{"formula": "Ge₂Si₂C", "sg": "Imm2", "case": "biaxial ε_∥ = -2.4%, (100) plane", "xc": "GFN1-xTB (tight binding)", "V/N [A^3/atom]": 17.9}
{"formula": "Ir₂Ni", "sg": "Cmcm", "xc": "MACE-MPA-0 (machine-learned potential)", "V/N [A^3/atom]": 13.5}
{"formula": "Ta4MoSSe9", "sg": "R3m", "case": "-1.2% biaxial strain in the (0001) plane", "xc": "r2SCAN+rVV10", "V/N [A^3/atom]": 21.2}
{"formula": "PbMgSSe", "sg": "R3m", "case": "R3m order with 25% unlike pairs", "xc": "HSE06", "V/N [A^3/atom]": 23.3}
{"formula": "MnRh₂Ga", "sg": "Fm3̄m", "xc": "r2SCAN", "V/N [A^3/atom]": 13.7}
{"formula": "La₃YSc₂O₆", "sg": "C2/m", "xc": "PBEsol", "V/N [A^3/atom]": 19.4}
{"formula": "Ga₃Al₂N₄Sb", "sg": "Cm", "case": "biaxial ε_∥ = +3%, (001) plane", "xc": "PBEsol", "V/N [A^3/atom]": 13.6}
{"formula": "PbWO₄", "sg": "I4₁/amd", "xc": "WC", "V/N [A^3/atom]": 17.1, "experiment": "PbWO4 (I41/a): volume 14.87 Å³/atom (1 K, diffraction)"}
{"formula": "TiW₂", "sg": "P6₃/mmc", "xc": "HSE06", "V/N [A^3/atom]": 17.1}
{"formula": "Nb5CrC3N3", "sg": "P3m1", "xc": "PET-OMat-S (machine-learned potential)", "V/N [A^3/atom]": 10.9}
{"formula": "Ag₂Cu₅", "sg": "I4/mmm", "case": "initially I4/mmm", "xc": "HSE06", "V/N [A^3/atom]": 13.7}
{"formula": "CsLaSn₂O₆", "sg": "P4/mmm", "case": "[001] axis strained uniaxially by -1.5%", "xc": "r2SCAN", "V/N [A^3/atom]": 13.9}
{"formula": "Al₃B₄N₇", "sg": "R3m", "case": "[112̄0] axis strained uniaxially by +1%", "xc": "PET-MAD-S 1.6 (machine-learned potential)", "V/N [A^3/atom]": 7.9}
{"formula": "LaAgSbF", "sg": "P4/nmm", "xc": "PET-MAD-S 1.6 (machine-learned potential)", "V/N [A^3/atom]": 21.5}
{"formula": "Al₃NbW₂Ag₂", "sg": "Pmm2", "case": "pressurized to 3 GPa", "xc": "SOGGA", "V/N [A^3/atom]": 15.5}
{"formula": "Fe₅Sn", "sg": "P3̄m1", "xc": "PET-OMat-S (machine-learned potential)", "V/N [A^3/atom]": 13.0}